First-principles data

MACE-MPA-0 (machine-learned potential) run on Hg2STe (space group P-4m2), +0.5% biaxial strain in the (001) plane finished: volume per atom = 32.1 Å³ per atom
PBE run on cubic ordered Si0.5Sn0.5 (space group Pm-3m) finished: volume per atom = 21.3 Å³ per atom
PBE+D3(BJ) run on Sr3Fe2O5Br2 (space group I4/mmm) (remark: not the ground state) finished: volume per atom = 16.4 Å³ per atom; vs measured: volume 16.56 Å³/atom (diffraction)
PBEsol run on monoclinic Si5Sn (space group P21/m) finished: volume per atom = 22.1 Å³ per atom
optB88-vdW run on ScAuTi2O6 (space group I-42m) finished: volume per atom = 11.1 Å³ per atom
PET-OMat-S (machine-learned potential) run on monoclinic ordered Ge0.375Si0.625 (space group Cm), biaxial ε_∥ = +1.5%, (100) plane finished: volume per atom = 23.0 Å³ per atom
MACE-MPA-0 (machine-learned potential) run on tetragonal spinel O4V2Zn finished: volume per atom = 11.2 Å³ per atom; vs measured: O4V2Zn (Fd-3m): volume 10.62 Å³/atom (diffraction)
PBE+U run on tetragonal CoF6LiRh (space group P42nm) finished: volume per atom = 11.6 Å³ per atom
r2SCAN run on orthorhombic AsGaPTl (space group Pmm2) finished: volume per atom = 25.1 Å³ per atom
PBE run on α-SiZr (space group Pnma) finished: volume per atom = 17.8 Å³ per atom; vs measured: volume 17.41 Å³/atom (diffraction)
PBE+D3(BJ) run on MgCl2 (space group P-4m2) finished: volume per atom = 26.2 Å³ per atom; vs measured: MgCl2 (P-3m1): volume 22.68 Å³/atom (diffraction)
Vashishta (force field) run on 4H-CSi, +0.8% [1-100] uniaxial strain finished: volume per atom = 10.3 Å³ per atom; vs measured: unstrained CSi (24-layer polytype, R3m): volume 10.37 Å³/atom (diffraction)
PBE run on rock-salt SZr (space group Fm-3m) finished: volume per atom = 17.9 Å³ per atom; vs measured: SZr (P4/nmm): volume 19.88 Å³/atom (diffraction)
r2SCAN+SOC run on cubic BiCa6N2Pb (space group Fm-3m) finished: volume per atom = 23.4 Å³ per atom
PBE run on antifluorite Br6K2Pt finished: volume per atom = 32.8 Å³ per atom; vs measured: volume 30.80 Å³/atom (diffraction)
SevenNet-0 (machine-learned potential) run on trigonal Cu5O6Zn (space group P-3m1) finished: volume per atom = 9.7 Å³ per atom
r2SCAN run on rhombohedral CHfN3Zr3 (space group R3m) finished: volume per atom = 12.2 Å³ per atom
PBE+D3(BJ) run on trigonal HfTe6TiZr (space group P3m1), biaxial ε_∥ = -1.5%, (0001) plane finished: volume per atom = 26.7 Å³ per atom
PBE run on ScFe12B6 (space group R-3m) finished: volume per atom = 10.1 Å³ per atom
SevenNet-0 (machine-learned potential) run on monoclinic ordered Hf0.5Ti0.5VSi4 (space group Cm) (remark: doubtful: it relaxed to a cell whose proportions differ from the given one's by over 8%) finished: volume per atom = 14.2 Å³ per atom
EAM (force field) run on delta-Al3Ni2 (space group P-3m1) finished: volume per atom = 15.7 Å³ per atom
PET-OMat-S (machine-learned potential) run on monoclinic NiSbTe4 (space group P2/m) finished: volume per atom = 27.4 Å³ per atom
LDA run on hexagonal PtSi (space group P63/mmc) finished: volume per atom = 15.5 Å³ per atom; vs measured: PtSi (Pnma): volume 14.79 Å³/atom (diffraction)
PBEsol run on rhombohedral Co3Mn (space group R-3m), biaxial ε_∥ = -1%, (0001) plane finished: volume per atom = 10.9 Å³ per atom
WC run on B2 AuZn (space group Pm-3m) finished: volume per atom = 15.4 Å³ per atom; vs measured: volume 16.23 Å³/atom (diffraction)
PBEsol run on orthorhombic Ta2W3 (space group Fmmm), biaxial ε_∥ = +2.4%, (010) plane finished: volume per atom = 16.7 Å³ per atom
SevenNet-0 (machine-learned potential) run on rhombohedral BO3Y (space group R-3c) finished: volume per atom = 8.7 Å³ per atom; vs measured: BO3Y (Cmcm): volume 10.89 Å³/atom (diffraction)
PBE run on β-N4Si3 finished: volume per atom = 10.6 Å³ per atom; vs measured: volume 10.39 Å³/atom (200 K, diffraction)
PBEsol run on monoclinic GaAlO3 (space group C2/m), -2% biaxial strain in the (001) plane finished: volume per atom = 9.8 Å³ per atom
PET-MAD-S 1.6+D3(BJ) (machine-learned potential) run on hexagonal S2W (space group P63/mmc) finished: volume per atom = 18.0 Å³ per atom; vs measured: volume 17.68 Å³/atom (diffraction)
MACE-MPA-0 (machine-learned potential) run on monoclinic NiPd2RuSi4 (space group Pm), +1.2% [100] uniaxial strain finished: volume per atom = 13.9 Å³ per atom
r2SCAN run on tetragonal CuKO (space group I4/mmm) finished: volume per atom = 19.6 Å³ per atom; vs measured: volume 19.82 Å³/atom (diffraction)